First-principles data

bismuth ruthenium vanadium oxide Bi2RuVO6 [P4/mmm, tetragonal], pressure: 4 GPa; PBEsol; magnetization M: 0.06 μB per atom
rubidium thallium cobalt oxide RbTl2CoO3 [Pmmn, orthorhombic]; PBE+U; magnetization M: 0.00 μB per atom
bismuth ruthenium iron oxide Bi2RuFeO6 [R3, rhombohedral], +2.4% (0001) biaxial strain; HSE06 (remark: not the ground state; doubtful: the run may have ended in a false, metastable or unconverged electronic or spin state); magnetization M: 0.20 μB per atom
KEuHfWO6 [F-43m], at 3 GPa; PBEsol; magnetization M: 0.69 μB per atom
cubic SrRuO3 [Pm-3m, cubic]; LDA; magnetization M: 0.19 μB per atom [lab value: SrRuO3 (orthorhombic perovskite, Pnma): saturation moment per atom 0.32 μB (single crystal, magnetization)]
chromium sulfide Cr2S3 [R-3, rhombohedral], using the Cr2Se3 cell parameters; PBEsol; magnetization M: 0.00 μB per atom
Nb3VSe8 [P3m1]; HSEsol; magnetization M: 0.31 μB per atom
cobalt platinum telluride Co3PtTe4 [P2/m, monoclinic]; r2SCAN+rVV10; magnetization M: 0.46 μB per atom
Cu-Pd-Ni-Sn compound CuPdNiSn [F-43m, cubic], using the CuPdNiGa cell parameters; PBEsol; magnetization M: 0.00 μB per atom
CsNiGeO4 [P6_3, hexagonal]; r²SCAN; magnetization M: 0.00 μB per atom
CaCu5-type LaNi5 [P6/mmm]; PW91; magnetization M: 0.24 μB per atom
cesium copper fluoride Cs2CuF6 [Fm-3m, cubic], -1.5% (001) biaxial strain; PBEsol; magnetization M: 0.11 μB per atom
mercury nickel fluoride HgNiF4 [P2_1/c, monoclinic]; PBE+U; magnetization M: 0.00 μB per atom
La-V-Ir compound La3V4Ir4 [I-43m, cubic]; PBE; magnetization M: 0.00 μB per atom
tantalum vanadium oxide TaV3O8 [Amm2, orthorhombic], +1% [010] uniaxial strain, lateral dimensions fixed; PBEsol; magnetization M: 0.33 μB per atom
vanadium rhenium sulfide V3ReS8 [Pmm2, orthorhombic]; r2SCAN+D3(BJ); magnetization M: 0.16 μB per atom
Fe-Co-Ni compound FeCoNi [P3m1, trigonal], under +1.2% shear between [0001] and [1-100]; r²SCAN; magnetization M: 1.79 μB per atom [lab value: unstrained Fe0.333Co0.333Ni0.333 (alloy, Fm-3m): saturation moment per atom 1.702 μB (5 K, SQUID magnetometry)]
cubic perovskite SrVO3, -2.4% (110) biaxial strain; PBEsol; magnetization M: 0.00 μB per atom
yttrium silver chromium oxide YAgCr3O8 [P3m1, trigonal]; PBE+U; magnetization M: 0.46 μB per atom
cubic LaCoO3 [Pm-3m]; HSE03 (remark: doubtful); magnetization M: 0.00 μB per atom [lab value: LaCoO3 (perovskite, pseudocubic): saturation moment per atom 0.7 μB (10 K, per Co, at 25 kOe in plane; epitaxial film, tensile-strained on SrTiO3/Si(100), SQUID magnetometry)]
iron cobalt nickel silicide Fe3Co4Ni2Si3 [P-3m1, trigonal], (0001) biaxial strain, ε∥ = +2%, ε⊥ = 0; PBE; magnetization M: 1.18 μB per atom
ordered MnHf0.5Ti0.5O3 [R3, rhombohedral], +1% (0001) biaxial strain; LDA; magnetization M: 0.00 μB per atom
cobalt chromium silicide CoCrSi2 [P2_1, monoclinic], under +4.5% shear between [001] and [010]; PBE; magnetization M: 0.15 μB per atom
hexagonal Gd2O3 [P-3m1]; r²SCAN; magnetization M: 2.80 μB per atom